Computed values

HfSiC2 [P3m1]; PET-OMat-S (machine-learned potential); V/N: 13.3 Å3/atom
HfZrSnS6 [P3m1], +2% (0001) biaxial strain; PBE+D3(BJ); V/N: 22.6 Å3/atom
TaNbW2S8 [Pmm2]; LDA; V/N: 17.8 Å3/atom
CdSnO2 [P4/nmm], at 1 GPa; r2SCAN+rVV10; V/N: 15.5 Å3/atom
TiTaNb2Co4 [Amm2], under uniaxial strain of -0.8% in the [001] direction; PET-MAD-S 1.6 (machine-learned potential); V/N: 13.6 Å3/atom
Ni3Cu4 [I4/mmm], at 16 GPa; PBEsol; V/N: 10.1 Å3/atom
Hf2TiSnS8 [Cm], -3% (100) biaxial strain; MACE-MPA-0+D3(BJ) (machine-learned potential); V/N: 20.3 Å3/atom
Hf5Al2C3 [R-3m], at 4 GPa; PBE; V/N: 15.5 Å3/atom
Pb2MoO5 [C2/m]; PET-MAD-S 1.6 (machine-learned potential); V/N: 17.5 Å3/atom; vs lab value: volume 17.19 Å³/atom (293 K, diffraction)
KLaHf2O6 [P4/mmm]; PBEsol; V/N: 13.6 Å3/atom
Hg4SSeTe2 [R3m]; Stillinger-Weber (force field); V/N: 29.9 Å3/atom
inverse perovskite Ba3PbO; MACE-MPA-0 (machine-learned potential); V/N: 33.9 Å3/atom; vs lab value: volume 32.54 Å³/atom (diffraction)
NiCu [Pmmn], +0.75% biaxial strain in the (001) plane; PBEsol; V/N: 11.0 Å3/atom
Sr2ZrTiO6 [P4/mmm], at 1.5 GPa; rigid-ion Morse (force field); V/N: 13.1 Å3/atom
β-V2N [P-31m], under uniaxial strain of +0.5% in the [11-20] direction; GFN1-xTB (tight binding); V/N: 10.4 Å3/atom
Co3PtSi8 [Cmmm], at 4 GPa; GFN1-xTB (tight binding); V/N: 14.2 Å3/atom
ZrNbCrN3 [Imm2], -1.5% (001) biaxial strain; PBEsol; V/N: 10.2 Å3/atom
Ga5AlAs6 [Cm]; GFN1-xTB (tight binding); V/N: 23.6 Å3/atom
NaO [Immm], -2.4% (010) biaxial strain; PBE; V/N: 13.2 Å3/atom; vs lab value: unstrained NaO (P-62m): volume 12.48 Å³/atom (diffraction)
Sr2N [R-3m]; PBE+D3(BJ); V/N: 28.6 Å3/atom
VMoC2 [P4/mmm]; r2SCAN; V/N: 9.7 Å3/atom
KCdCO3F [P-6m2]; PBE; V/N: 14.7 Å3/atom; vs lab value: volume 14.44 Å³/atom (293 K, diffraction)
Ni6B2Sn5 [P-62m]; PBE; V/N: 14.9 Å3/atom
ZrSiO4 [P-6m2]; PBE; V/N: 23.7 Å3/atom; vs lab value: ZrSiO4 (I41/amd): volume 10.99 Å³/atom (diffraction)
Cd8S4Se3Te [P3m1]; PBE; V/N: 28.6 Å3/atom
B3 HfN; PET-MAD-S 1.6 (machine-learned potential); V/N: 14.7 Å3/atom; vs lab value: HfN (Fm-3m): volume 11.53 Å³/atom (diffraction)
Ge3Si2C3 [Pm], +0.8% (100) biaxial strain; GFN1-xTB (tight binding); V/N: 14.9 Å3/atom
Ba2ZrPbO6 [I4/m], +0.8% (001) biaxial strain; r2SCAN; V/N: 15.5 Å3/atom
Ca2MgPbGe2 [P-4m2], P-4m2 ordered phase, 67% dissimilar pairs; PBE; V/N: 28.9 Å3/atom
IrNiSi [F-43m]; LDA; V/N: 13.5 Å3/atom
MnNbO2S2 [Pm], at 8 GPa; PBEsol; V/N: 13.1 Å3/atom
ZrTi3Si8 [Amm2], under uniaxial strain of +0.75% in the [100] direction; PBEsol; V/N: 14.6 Å3/atom